tetragonal UIrGa5 (P4/mmm, #123) | DFT (PBEsol) | volume: 17.6 Å³ per atom; vs measured: volume = 17.96 Å³/atom (diffraction)
CaMgCo4 (F-43m) | DFT (PBEsol) | volume: 13.9 Å³ per atom
LuScGe2O7 (C2) | MACE-MPA-0+D3(BJ) (machine-learned potential) | volume: 13.0 Å³ per atom
hexagonal ErAgPb (P-62m, #189) | DFT (PBEsol) | volume: 24.1 Å³ per atom
tetragonal NbMo7 (P4/mmm, #123), at a pressure of 5 GPa | DFT (r2SCAN) | volume: 15.6 Å³ per atom
C2HgN2Se2 (P21/c), -2% uniaxial strain along [010] | PET-OMAD-S+D3(BJ) (machine-learned potential) | volume: 19.2 Å³ per atom
tetragonal Re4CrSi3 (I4/mcm, #140) | SG4 | volume: 13.0 Å³ per atom
hexagonal PtCu6Ga (P-6m2, #187) | DFT (r2SCAN) | volume: 12.4 Å³ per atom
trigonal TaSiAs (P3_112, #151) | DFT (r2SCAN) | volume: 15.5 Å³ per atom; vs measured: TaSiAs (P4/nmm): volume = 16.03 Å³/atom (diffraction)
tetragonal MnCu4Zn5 (P4/mmm, #123) | PET-OMat-S (machine-learned potential) | volume: 13.0 Å³ per atom
cubic Pb3CdS4 (P-43m, #215) | DFT (PBEsol) | volume: 32.2 Å³ per atom
tetragonal BaPt2P (I4_1/amd, #141) | DFT (r2SCAN) | volume: 26.2 Å³ per atom
rhombohedral Sb6MoO12 (R-3, #148) | PBEsol0 | volume: 15.6 Å³ per atom
trigonal Cu2Al3 (P-3m1, #164), under uniaxial strain of +1.6% in the [1-100] direction | DFT (PBEsol) | volume: 14.6 Å³ per atom
ScMnGe (P-62m) | DFT (r2SCAN) | volume: 17.5 Å³ per atom
monoclinic Pb2MgCdSn2Se6 (C2, #5), -0.5% (010) biaxial strain | PET-OMat-S (machine-learned potential) | volume: 26.7 Å³ per atom
GdMn2Si2 (I4/mmm), -0.8% biaxial strain in the (001) plane | DFT (r2SCAN) | volume: 15.9 Å³ per atom
MgCd2Te3 (Cc), +1% uniaxial strain along [010] | DFT (PBEsol) | volume: 33.8 Å³ per atom
monoclinic Ga2S3 (Cc), +2.4% biaxial strain in the (001) plane | PET-OMat-S (machine-learned potential) | volume: 23.8 Å³ per atom; vs measured: unstrained Ga2S3 (Cc): volume = 21.34 Å³/atom (294 K, diffraction)
TaHf7N4 (P3m1), +0.8% biaxial strain in the (0001) plane | PET-OMat-S (machine-learned potential) | volume: 15.4 Å³ per atom
tetragonal Bi2RuFeO6 (P4/mmm, #123) | MACE-MPA-0 (machine-learned potential) | volume: 12.5 Å³ per atom
orthorhombic Al4GaNP4 (Imm2, #44), under uniaxial strain of -1% in the [001] direction | DFT (PBEsol) | volume: 18.1 Å³ per atom
monoclinic Ru2Nb2C3 (C2/m, #12) | DFT (PBEsol) | volume: 11.6 Å³ per atom
InGa4P2N2Sb (Cm) | DFT (r2SCAN) | volume: 18.6 Å³ per atom
cubic In2Si2O7 (Fd-3m, #227) | GAM | volume: 9.9 Å³ per atom; vs measured: In2Si2O7 (C2/m): volume = 11.89 Å³/atom (300 K, diffraction)
rhombohedral BSe (R-3m, #166), at a pressure of 3 GPa | rev-vdW-DF2 | volume: 15.3 Å³ per atom
NaAlAsH (P63mc) | DFT-LDA | volume: 17.8 Å³ per atom
ZnTe (R3m) | PBE0-1/3 | volume: 28.8 Å³ per atom; vs measured: ZnTe (F-43m): volume = 28.22 Å³/atom (diffraction)
trigonal NbW3Se7Te (P3m1, #156), under uniaxial strain of -1.5% in the [1-100] direction | rVV10 | volume: 22.2 Å³ per atom
C3H5N3O8 (Cmc21) | r2SCAN+D3(BJ) | volume: 10.0 Å³ per atom; vs measured: volume = 10.48 Å³/atom (293 K, diffraction)
full-Heusler CrCo2Ge | DFT (PBEsol) | volume: 11.3 Å³ per atom
AuZrP2 (P4/nmm) | DFT (r2SCAN) | volume: 17.2 Å³ per atom